Formula & Symmetry & System & Functional & Remark & Result & lab value \\
\hline
Ag2 Be1 Sn1 Te4 & I$\bar{4}$, No. 82 & - & MACE-MPA-0 (machine-learned potential) & - & ΔH$_f$ -0.23 eV per atom & - \\
Cu6 In3 Nb2 Ta1 & Cmmm, No. 65 & - & BEEF-vdW & - & density of states within about 0.4 eV of the Fermi energy 0.518 states/eV per atom & - \\
Cd1 Mg2 Nd1 & Fm$\bar{3}$m, No. 225 & - & PBEsol+U & doubtful: the run may have ended in a false, metastable or unconverged electronic or spin state & magnetic moment 1.01 μ_B/atom & - \\
pentacopper silicide & P$\bar{6}$2m, No. 189 & - & HSE06 hybrid DFT & - & density of states within about 0.2 eV of the Fermi energy 0.250 states/eV per atom & - \\
Ni1 Pd1 V4 & Cmmm, No. 65 & -1.5% biaxial strain in the (001) plane & r2SCAN meta-GGA & without LO-TO splitting & highest-frequency Γ mode without LO–TO splitting 321 cm-1 & - \\
Hf1 V4 W1 & F$\bar{4}$3m, No. 216 & - & DFT-LDA & - & density of states within about 0.2 eV of the Fermi energy 1.551 states/eV per atom & - \\
antiperovskite Mg$_3$NBi & - & - & r2SCAN meta-GGA & - & unit-cell parameter a 4.387 Å; mass per unit volume 5.819 g cm⁻³; ⟨d$_{NN}$⟩ 2.375 Å; average distance from Mg to its 2 nearest neighbors 2.194 Å & - \\
InTaSe4 & P2/c & - & DFT (PBEsol) & - & atomic volume 24.1 A^3/atom & - \\
Ni2 O6 Sb1 Sc1 & R3, No. 146 & -1.5% biaxial strain in the (11-20) plane & EV93 & not the ground state & max. atomic spin moment m$_s$ 1.604 μ_B & unstrained Ni2 O6 Sb1 Sc1 (R3): ordered moment = 1.72 μB (for Ni, 4 K, neutron powder diffraction) \\
zinc telluride & P6$_4$22, No. 181 & +2.4% biaxial strain in the (11-20) plane, other dimensions held & DFT-LDA & without LO-TO splitting & highest-frequency Γ mode without LO–TO splitting 186 cm-1 & unstrained ZnTe (zinc blende, F-43m): highest zone-centre phonon = 177 cm⁻¹ (single crystal, 300 K, off-resonance Raman) \\
Sn2Pb3S3Se2 & R-3m & - & r2SCAN meta-GGA & doubtful: the gap is so narrow that the bands may be inverted & harmonic mean of the directional hole effective masses 0.084 m0 & - \\
Be1 H1 P1 Sr1 & P3m1, No. 156 & - & HSE06 hybrid DFT & - & theoretical direct band gap 3.091 eV & - \\